First-principles data

monoclinic Bi₂O₃, uniaxial strain ε = +2% along [100] by r²SCAN -> hole mass (harmonic mean over directions) 1.183 m_e, energy relative to the unstrained cell 1.255 meV/atom, uniaxial stress, positive in tension 1.270 GPa
Zn₃Mg₂SeSTe₃ [C222₁] by TASK -> hole mass (harmonic mean over directions) 0.447 m_e
NiPS₃ [C2/m] by rev-vdW-DF2 -> hole mass (harmonic mean over directions) 0.760 m_e, largest spin moment on one atom 1.038 μB [experiment: ordered moment = 1.05 μB (monoclinic layered honeycomb, for Ni, quoted from earlier experiment)]
Cd5ZnSSe5 [P3m1] by GLLB-SC -> hole mass (harmonic mean over directions) 0.303 m_e
BaBi2S6 [P-31m] by PBEsol (remark: doubtful: the gap is so narrow that the bands may be inverted) -> hole mass (harmonic mean over directions) 2.334 m_e
CuCNO [P6₃mc] by PBEsol (remark: doubtful) -> hole mass (harmonic mean over directions) 2.027 m_e
C₂₃H₁₁F₅Se₂S₂ [P1̄] by PBEsol+D3 -> hole mass (harmonic mean over directions) 5.001 m_e
Sr₃TeS₆ [C2/m] by r²SCAN (remark: doubtful: the gap is so narrow that the bands may be inverted) -> hole mass (harmonic mean over directions) 1.450 m_e
orthorhombic LaInO3 [Pnma], +2.4% biaxial strain in the (001) plane, other dimensions held by r²SCAN -> hole mass (harmonic mean over directions) 1.159 m_e, energy relative to the unstrained cell 15.83 meV/atom, mean in-plane stress, positive in tension 7.438 GPa
AlBNP [C2/m], at 5 GPa by mBJ -> hole mass (harmonic mean over directions) 0.707 m_e
ZnCdTe₂ [Pna2₁], uniaxial strain ε = -2.4% along [001] by PBEsol -> hole mass (harmonic mean over directions) 0.182 m_e, energy relative to the unstrained cell 4.051 meV/atom, uniaxial stress, positive in tension -1.701 GPa
Ni₂Sc₂O₇ [Fd3̄m] by MGGAC -> hole mass (harmonic mean over directions) 1.308 m_e
delafossite InCuO₂, applied [11̄00]–[112̄0] shear of +1.5% by PBEsol (remark: doubtful) -> hole mass (harmonic mean over directions) 2.889 m_e
GeBiSbTe₄, 2D form, +1.2% in-plane biaxial strain by PBEsol (remark: doubtful: the gap is so narrow that the bands may be inverted) -> hole mass (harmonic mean over directions) 0.355 m_e
RbCsO₂ [C2/c] by LDA -> hole mass (harmonic mean over directions) 4.427 m_e
GeSi₅ [C222], +3% equibiaxial strain in (001), other strain components zero by PBEsol (remark: doubtful: the gap is so narrow that the bands may be inverted) -> hole mass (harmonic mean over directions) 0.198 m_e
Al₅As₃Se₃ [Pmm2], at 2 GPa by r²SCAN -> hole mass (harmonic mean over directions) 0.915 m_e
CaUO₄ [R3̄m] by revTPSS -> hole mass (harmonic mean over directions) 1.710 m_e
MnNa₂F₆ [P3̄1m] by HSE06 (remark: doubtful) -> hole mass (harmonic mean over directions) 5.881 m_e
AlGaSe₃ [Cmc2₁], uniaxial strain ε = +2% along [001] by rev-vdW-DF2 -> hole mass (harmonic mean over directions) 0.669 m_e, energy relative to the unstrained cell 3.070 meV/atom, uniaxial stress, positive in tension 2.125 GPa
SbS₂ [C2/m], biaxially strained by -3% in the (001) plane by LDA -> hole mass (harmonic mean over directions) 0.398 m_e
OsKF₆ [R3̄] by PBEsol (remark: doubtful) -> hole mass (harmonic mean over directions) 6.668 m_e
GaAl₅P₅As [Pmm2], applied [001]–[010] shear of +6.75% by PBEsol -> hole mass (harmonic mean over directions) 0.313 m_e, energy relative to the unstrained cell 17.32 meV/atom, shear stress 3.955 GPa
AuCuRb₂I₆ [I4/mmm] by TASK -> hole mass (harmonic mean over directions) 0.385 m_e